Simulation summary

orthorhombic KClO$_4$
functional: r2SCAN+rVV10
mean atomic volume: 14 Å³ per atom
measured: volume 14.80 Å³/atom (120 K, diffraction)

Ag3V4O12 in P1
functional: r2SCAN
net magnetic moment μ: 0.0 μ_B/atom

Zr$_2$CuGa$_3$ in Cm
functional: r2SCAN
net magnetic moment μ: 0.0 μ_B/atom

parkerite-type Ni$_3$Bi$_2$Se$_2$
functional: r2SCAN+rVV10
elongation ratio of the Wulff shape: 1.13
equilibrium crystal shape (ECS) flatness: 1.72
Wulff area ratio A$_{hkl}$/A$_{total}$ for the dominant form: 37 %
average surface energy γ$_{avg}$ of the Wulff particle: 0.64 J/m2
E$_{form}$ (5 nm NP): -0.144 eV/atom
particle sphericity from the Wulff construction: 0.88

Li$_2$C$_2$ in Immm
functional: r2SCAN
mean atomic volume: 12 Å³ per atom
measured: volume 11.99 Å³/atom (diffraction)

Ba4Cr2WMoO12 in R-3m
functional: r2SCAN
formation energy: -2.8 eV/atom

γ''-NbNi3 in I4/mmm
functional: r2SCAN
net magnetic moment μ: 0.0 μ_B/atom

La$_7$LuTa$_8$O$_8$N$_{16}$ in Cm, no spin
functional: HSE06
theoretical density: 9.38 g/cc

Cu$_2$MoBr$_6$ in R-3, (01-15) face
functional: r2SCAN+rVV10
surface energy per unit area: 0.2 J/m2

ErWB$_4$ in Pbam
functional: r2SCAN
theoretical density: 10.47 g/cc
decomposition energy (negative if stable): -50 meV/atom

beta-CeZnPO
functional: r2SCAN
formation energy: -2.0 eV/atom

Bi$_4$Ge$_5$IrO$_{18}$ in Pm
functional: r2SCAN
maximum local magnetic moment: 1.14 μ_B
spontaneous magnetization: 0.08 T

MoPt$_2$Si$_3$ in Pmc2$_1$
functional: r2SCAN
formation energy: -0.6 eV/atom

Fe$_6$Ga$_2$Al in P-3m1
functional: r2SCAN
net magnetic moment μ: 1.7 μ_B/atom

Y$_3$InN in Pm-3m
functional: r2SCAN+rVV10
average surface energy γ$_{avg}$ of the Wulff particle: 1.475 J/m2
Wulff area ratio A$_{hkl}$/A$_{total}$ for the dominant form: 54 %
equilibrium crystal shape (ECS) flatness: 1
elongation ratio of the Wulff shape: 1
particle sphericity from the Wulff construction: 0.94
E$_{form}$ (5 nm NP): -0.959 eV/atom

YTa(AsO$_4$)$_2$(SeO$_4$) in Cc
functional: HSE06
calculated E$_g$^dir: 4.91 eV
calculated E$_g$^SOC: 4.88 eV

NaCu$_2$NbS$_4$ in Ama2, (0 1 0) face
functional: r2SCAN+rVV10
surface energy per unit area: 0.2 J/m2

HfNbC2 in R-3m
functional: r2SCAN
elongation ratio of the Wulff shape: 1
equilibrium crystal shape (ECS) flatness: 1
Wulff area ratio A$_{hkl}$/A$_{total}$ for the dominant form: 100 %
average surface energy γ$_{avg}$ of the Wulff particle: 1.67 J/m2
E$_{form}$ (5 nm NP): -0.697 eV/atom
particle sphericity from the Wulff construction: 0.81

ScSbSe$_3$ in R3m
functional: r2SCAN+D4
net magnetic moment μ: 0.0 μ_B/atom

Sc2PtSi in Amm2
functional: r2SCAN+rVV10
mean atomic volume: 18 Å³ per atom

TlHfF$_5$ in P2$_1$/c
functional: r2SCAN
self-trapped hole level depth: 3.18 eV
self-trapping energy E$_{ST}$ of a hole: 1.37 eV
hole polaron migration barrier: 0.52 eV

Ru$_{63}$Rh in Fmm2
functional: r2SCAN
net magnetic moment μ: 0.0 μ_B/atom

Zr$_5$ZnSn$_3$ in P6$_3$/mcm, (0001) face
functional: r2SCAN
surface energy per unit area: 1.6 J/m2

Sr$_{24}$Sn$_3$GeO$_{32}$ in Pm-3m
functional: r2SCANh
net magnetic moment μ: 0.0 μ_B/atom

ZrNb2Tc in Immm, (112) surface
functional: r2SCAN
E$_{ads}$(F) from r2SCAN: -2.356 eV

YPt4In4 in P42/nmc
functional: r2SCAN
formation energy: -0.6 eV/atom

Zr$_3$V$_3$C in Fd-3m, compare: mixture
functional: LDA
V$_{LDA}$: 15.37 Å³ per atom
LDA formation energy: -0.213 eV/atom
largest magnetic moment on any atom from DFT-LDA: 0.00 μ_B

Mg$_{15}$Hf$_{48}$ZnN$_{16}$ in Fmm2
functional: r2SCAN
calculated bandgap: 0.0 eV

Ho2TeS2 in P-3m1, (0001) surface
functional: r2SCAN
surface energy per unit area: 0.4 J/m2

IrP$_2$ in P2$_1$/c
functional: G₀W₀@r2SCAN
calculated G0W0 band gap: 1.21 eV
measured: optical gap 1.1 eV (298 K)

Cs3HTe2 in P21/c, (104) surface
functional: r2SCAN+rVV10
surface energy per unit area: 0.2 J/m2

LaNiTeO6 in P312, No. 149
functional: r2SCAN
formation energy: -1.9 eV/atom